- monoclinic MgNbVO2F8 (Cm, no. 8): HSE06+D3(BJ) lowest optical phonon at the zone centre (negative if imaginary) 50.32 cm⁻¹
- orthorhombic VGa (Cmcm, no. 63), +1.5% biaxial strain parallel to (001): DFT-PBEsol density of states within about 0.2 eV of the Fermi level 0.630 states/eV per atom, mean Fermi velocity 2.618 10⁵ m/s, energy relative to the unstrained cell 4.378 meV/atom, mean in-plane stress, positive in tension 3.043 GPa
- tetragonal V2NbRu (P4/mmm, no. 123): DFT (LDA) calculated band gap 0.00 eV
- monoclinic TiMoSTe3 (Cm, no. 8): r2SCAN+rVV10 lattice constant a 6.134 Å, lattice constant b 3.543 Å, lattice constant c 13.62 Å, density 6.267 g/cm³, mean distance to the nearest neighbour 2.635 Å, mean distance from Mo to its 6 nearest neighbours 2.721 Å
- orthorhombic TiW2MoSi8 (Cmmm, no. 65): HISS calculated band gap 0.00 eV
- hexagonal CuCNS (P63mc, no. 186): MACE-MPA-0 (machine-learned potential) volume 17.9 Å³ per atom; vs expt.: CuCNS (Pbca): volume 16.53 Å³/atom (diffraction)
- cubic InN, +1.6% biaxial strain parallel to (001): PET-OMat-S+D3(BJ) (machine-learned potential) energy relative to the unstrained cell 3.423 meV/atom, mean in-plane stress, positive in tension 2.171 GPa
- Li2PtH6 (Fm-3m): CHGNet 0.3.0 (machine-learned potential) volume 8.5 Å³ per atom